GGA-PBEsol run on orthorhombic Zn3BeSe2S2 [Cmm2] finished: atomic volume = 19.3 A^3/atom
PET-MAD-S 1.6 (machine-learned potential) run on luberoite (Pt5Se4) finished: atomic volume = 18.8 A^3/atom; vs experiment: volume 18.35 Å³/atom (diffraction)
AM05 run on orthorhombic InRh2Mg [Cmcm] finished: atomic volume = 15.4 A^3/atom
WC run on rhombohedral GaYO3 [R-3c] finished: atomic volume = 11.1 A^3/atom
PET-OMat-S (machine-learned potential) run on hexagonal SnNi [P6_3/mmc] finished: atomic volume = 17.4 A^3/atom; vs experiment: volume 18.18 Å³/atom (diffraction)
GGA-PBEsol run on tetragonal ZnCaBa4 [P4/mmm] finished: atomic volume = 46.1 A^3/atom
rev-vdW-DF2 run on SbSe2 [C2/m] finished: atomic volume = 27.0 A^3/atom
HSE run on monoclinic InPdPt2Mg4 [C2/m] finished: atomic volume = 16.9 A^3/atom
SevenNet-0 (machine-learned potential) run on tetragonal InPt2Pu2 [P4/mbm] (remark: not the ground state) finished: atomic volume = 21.7 A^3/atom
PET-MAD-S 1.6+D3(BJ) (machine-learned potential) run on MgCdSSe [P3m1] finished: atomic volume = 25.4 A^3/atom
GGA-PBEsol run on triclinic Sn2LiCl5 [P1] finished: atomic volume = 26.4 A^3/atom
r²SCAN run on tetragonal PtTa2 [I4/mmm] finished: atomic volume = 16.9 A^3/atom
r²SCAN run on hexagonal CoNbGe [P6_3mc] finished: atomic volume = 14.5 A^3/atom
r²SCAN+D3(BJ) run on monoclinic V2ZrHfSe8 [C2/m] finished: atomic volume = 22.9 A^3/atom
r²SCAN run on cubic BiIrTe [P2_13] finished: atomic volume = 23.6 A^3/atom
PET-OMAD-S (machine-learned potential) run on VMoGe4 [Cmmm] finished: atomic volume = 14.6 A^3/atom